Bi2S2Se [C2/m, monoclinic] by PET-OMAD-S+D3(BJ) (machine-learned potential) → cell volume per atom 25 Å3/atom
CdO3V [Cmcm, orthorhombic] by LDA → cell volume per atom 16 Å3/atom [experimental value: CdO3V (Pnma): volume = 13.39 Å³/atom (diffraction)]
MgS [Pmmn, orthorhombic] by SCAN+rVV10 → cell volume per atom 24 Å3/atom [experimental value: MgS (Fm-3m): volume = 17.61 Å³/atom (diffraction)]
F6Na2Ti [P-31m, trigonal] by mBEEF → cell volume per atom 13 Å3/atom [experimental value: F6Na2Ti (P-3m1): volume = 13.93 Å³/atom (diffraction)]
MgO4Sc2 [R3m, rhombohedral] by r²SCAN → cell volume per atom 12 Å3/atom
CdPPt5 [P4/mmm, tetragonal] by TM → cell volume per atom 15 Å3/atom
Ir4La4NiPd [C2/m, monoclinic] by PBEsol → cell volume per atom 21 Å3/atom
ordered Si0.5Sn0.25Ge0.25 [Cc, monoclinic] by r²SCAN → cell volume per atom 24 Å3/atom
B2C2Mg [Pnnm, orthorhombic] by r²SCAN → cell volume per atom 9 Å3/atom
Cu2RhSc [I4/mmm, tetragonal] by LDA → cell volume per atom 13 Å3/atom
AlBGa3Sb5 [Imm2, orthorhombic] by PET-OMAD-S (machine-learned potential) → cell volume per atom 26 Å3/atom
chalcopyrite ZnSiP2 [I-42d] by LDA → cell volume per atom 18 Å3/atom
NbS2Se2Ta [P3m1, trigonal] by r2SCAN+D3(BJ) → cell volume per atom 21 Å3/atom
AlCd2LiSe4 [I-4, tetragonal], 2 GPa by PBEsol → cell volume per atom 24 Å3/atom
CaIn2P2 [R-3m, rhombohedral] by LDA → cell volume per atom 23 Å3/atom [experimental value: CaIn2P2 (P63/mmc): volume = 24.39 Å³/atom (90 K, diffraction)]
Li2SrTe2 [P-3m1, trigonal] by PET-OMat-S (machine-learned potential) → cell volume per atom 29 Å3/atom
Al2BaS4 [Cccm, orthorhombic] by PET-MAD-S 1.6+D3(BJ) (machine-learned potential) → cell volume per atom 25 Å3/atom
Ru2Ga3 [I4/mmm] by r²SCAN → cell volume per atom 14 Å3/atom
Si4TaV [Cm, monoclinic] by PET-MAD-S 1.6 (machine-learned potential) → cell volume per atom 15 Å3/atom
Li3SbSe4 [I-42m] by r2SCAN+SOC → cell volume per atom 25 Å3/atom
Au2Cd3 [R-3m, rhombohedral] by r²SCAN → cell volume per atom 19 Å3/atom
Pd3W [I4/mmm, tetragonal], uniaxially strained by +2% along [110] by r²SCAN → cell volume per atom 15 Å3/atom
AgO4ScSn [I-4, tetragonal] by WC → cell volume per atom 18 Å3/atom
NiPdSnZr [F-43m, cubic] by PBEsol → cell volume per atom 16 Å3/atom
AsBaHHg [P4/nmm, tetragonal], biaxially strained by -1% in the (001) plane by HSE03 → cell volume per atom 23 Å3/atom
SnCd3SeTe3 [R3m] by PBEsol → cell volume per atom 27 Å3/atom
Al2LaNi [Cmcm, orthorhombic] by vdW-DF-C09 → cell volume per atom 19 Å3/atom
As2CdMgP2Sn2 [P1, triclinic], uniaxially strained by +1.5% along [100] by HSEsol → cell volume per atom 26 Å3/atom
PtS3Se3Zr2 [P3m1, trigonal] by SevenNet-l3i5+D3(BJ) (machine-learned potential) → cell volume per atom 21 Å3/atom
BGa4NP4 [R3m, rhombohedral] by r²SCAN → cell volume per atom 17 Å3/atom
Cd3S2Te [I-4m2] by r²SCAN → cell volume per atom 28 Å3/atom
GaIn3S2Se4 [P1, triclinic] by r²SCAN → cell volume per atom 28 Å3/atom